- Ca2Ag3Al in Fmmm, no. 69: r2SCAN volume-specific absorption cross-section σ_abs/V of a small sphere in H₂O (400–700 nm) 32 μm²/μm³, volume-specific absorption cross-section σ_abs/V of a small sphere in H₂O (700–1350 nm) 6.7 μm²/μm³
- SrCaCuGe3 in Fmmm, no. 69: r2SCAN avg. Bader charge (Sr) 1.38 e, avg. Bader charge (Ca) 1.42 e, avg. Bader charge (Cu) -0.38 e, avg. Bader charge (Ge) -0.81 e
- Cs2N2F in C2/m: r2SCAN+rVV10 shear modulus of elasticity 10.1 GPa, Young's modulus E 26.3 GPa, Poisson's ratio 0.30, theoretical density 4.14 g/cm^3, K 21.5 GPa, universal anisotropy index A^U 3.8
- Y6Pt5Ag in Immm, no. 71: r2SCAN volume-specific absorption cross-section σ_abs/V of a small sphere in H₂O (400–700 nm) 29 μm²/μm³, volume-specific absorption cross-section σ_abs/V of a small sphere in H₂O (700–1350 nm) 8.2 μm²/μm³
- Cu2NiAsO6 in C2/c, no. 15: r2SCAN+U mean Cu spin moment together with the spin it induces in its surroundings 1 μB, mean Ni spin moment together with the spin it induces in its surroundings 1 μB
- Ca2Pd4AgSn3 in P-4m2: r2SCAN electronic density of states N(E_F) with SO coupling 0.45 per eV per atom
- Ce2RhIn8 in P4/mmm: r2SCAN K_0 66 GPa [measured: bulk modulus 71.4 GPa (tetragonal Ho2CoGa8 type, powder, 295 K, high-pressure x-ray diffraction)]
- Co4Sb3As in Pmm2, no. 25, 121Sb Mössbauer spectrum: r2SCAN average isomer shift relative to InSb 1.18 mm/s
- C10H12CdN10O4S2 in P21/c: r2SCAN with spin–orbit coupling valence-band spin splitting 0.00 meV, valence-band spin-splitting constant 0.00 eV Å, spin-splitting energy ΔE (CB) 0.00 meV, conduction-band spin-splitting coefficient α 0.00 eV Å
- Sc4Pd15Sn in P4/mmm, no. 123: r2SCAN intensity reflection coefficient at 450 nm 69 %, intensity reflection coefficient at 550 nm 58 %, intensity reflection coefficient at 633 nm 52 %, intensity reflection coefficient at 650 nm 51 %
- Cs4MnSbCl12 in P4/mmm: r2SCAN+U+rVV10 splitting between the top valence band and the next same-spin band 0.76 eV
- Fe4OF7 in Cm, no. 8: r2SCAN+U EFG tensor eigenvalue V_zz for O -3.67 ×10²¹ V/m², EFG asymmetry parameter η at the O site 0.14, unsigned quadrupole coupling constant (QCC) of O 2.27 MHz, max. NQR freq. (O) 0.679 MHz
- Cs2HgGeTe4 in I-42m, no. 121: r2SCAN+rVV10 shifted to the HSE06 gap RI at 589 nm (polarization ⊥ c) 3.10, c-axis refractive index at 589 nm 3.56
- Sc2Ni2Ag in P4/mbm: r2SCAN (remark: metallic, and in good metals electrons carry most of the heat) B/G ratio 2.78, longitudinal sound velocity 5.00 km s⁻¹, shear sound velocity 2.46 km s⁻¹, mean sound velocity v_m 2.77 km s⁻¹, Debye temperature T_D 326 K, glass limit of κ_lat 0.86 W/m-K
- Y2MgAu4Si3 in P-4m2, no. 115: r2SCAN intensity reflection coefficient at 450 nm 52 %, intensity reflection coefficient at 550 nm 49 %, intensity reflection coefficient at 633 nm 46 %, intensity reflection coefficient at 650 nm 47 %
- Rb2FeI4 in P2_1, no. 4: r2SCAN+U+rVV10 single-crystal elastic constant C11 17.2 GPa, single-crystal elastic constant C12 5.7 GPa, single-crystal elastic constant C13 9.3 GPa, single-crystal elastic constant C22 16.2 GPa, single-crystal elastic constant C23 8.3 GPa, single-crystal elastic constant C33 21.1 GPa
- Cs(NH3)NH2 in Pnma, no. 62: r2SCAN avg. Bader charge (Cs) 0.85 e, avg. Bader charge (N) -1.28 e, avg. Bader charge (H) 0.34 e
- Gd3YFe4O12 in Pm: r2SCAN+U shifted to the HSE06 gap b-axis refractive index at 589 nm 2.27, RI at 589 nm (vibration direction 3° from a) 2.30, refractive index n for 589 nm light polarised almost normal to the a–b plane 2.32
- YMgCu10 in Pmmm, no. 47: r2SCAN yttrium 4d occupation number per atom 2.3, Y 4d-band center vs. E_F (occupied states) -2.96 eV, copper 3d occupation number per atom 9.8, Cu 3d-band center vs. E_F (occupied states) -3.22 eV
- Li2GeBr4 in Fdd2, no. 43: r2SCAN+rVV10 average Bader volume of Li 4.0 Å³, average Bader volume of Ge 17.4 Å³, average Bader volume of Br 37.2 Å³
- Y5Rh2Ir in Pbam, no. 55: r2SCAN resistivity × MFP, worst axis 32.0 ×10⁻¹⁶ Ω m²
- Nb2Ge in I4/mcm, no. 140: r2SCAN average Bader volume of Nb 16.7 Å³, average Bader volume of Ge 17.7 Å³
- V6RhSn in Pm-3, no. 200: r2SCAN magnitude of the spin contribution to the vanadium magnetic moment in the presence of SOC 0.49 μB
- La2MgPdO6 in R-3, no. 148: r2SCAN shifted to the HSE06 gap RI at 589 nm (polarization ⊥ c) 2.38, c-axis refractive index at 589 nm 2.31
- C7H12O4 in P-1, no. 2: r2SCAN+rVV10 carbon 2p occupation number per atom 2.7, DOS-weighted average of E − E_VBM over occupied C 2p states -4.45 eV, hydrogen 1s occupation number per atom 0.6, DOS-weighted average of E − E_VBM over occupied H 1s states -4.87 eV, oxygen 2p occupation number per atom 4.7, DOS-weighted average of E − E_VBM over occupied O 2p states -3.54 eV
- La2ScAlS6 in P21/c: r2SCAN single-crystal elastic constant C44 54.5 GPa, single-crystal elastic constant C55 39.0 GPa, single-crystal elastic constant C66 39.3 GPa, single-crystal elastic constant C15 3.1 GPa, single-crystal elastic constant C25 1.9 GPa, single-crystal elastic constant C35 -6.3 GPa
- SrSeO4 in Cmce: r2SCAN selenium 4p occupation number per atom 1.4, DOS-weighted average of E − E_VBM over occupied Se 4p states -5.03 eV, oxygen 2p occupation number per atom 5.0, DOS-weighted average of E − E_VBM over occupied O 2p states -1.87 eV
- Ce3CuSiS7 in P63: r2SCAN theoretical smallest valence-to-conduction band separation at the same k-point 0.81 eV
- CaY2Ag6 in P6/mmm, no. 191: r2SCAN nearest-neighbour spacing d(Ag–Ag) 2.70 Å, Y–Ag nearest-neighbor distance 3.23 Å, Ca–Ag nearest-neighbor distance 3.24 Å
- MnRh2TeO8 in P2/m, no. 10: r2SCAN+U theoretical density 6.72 g/cm^3
- Fe2Sb in P4/nmm, no. 129: r2SCAN D(E_F) 0.40 per eV per atom
- chlorargyrite (silver monochloride): r2SCAN silver 4d occupation number per atom 9.9, DOS-weighted average of E − E_VBM over occupied Ag 4d states -2.14 eV, chlorine 3p occupation number per atom 5.6, DOS-weighted average of E − E_VBM over occupied Cl 3p states -3.36 eV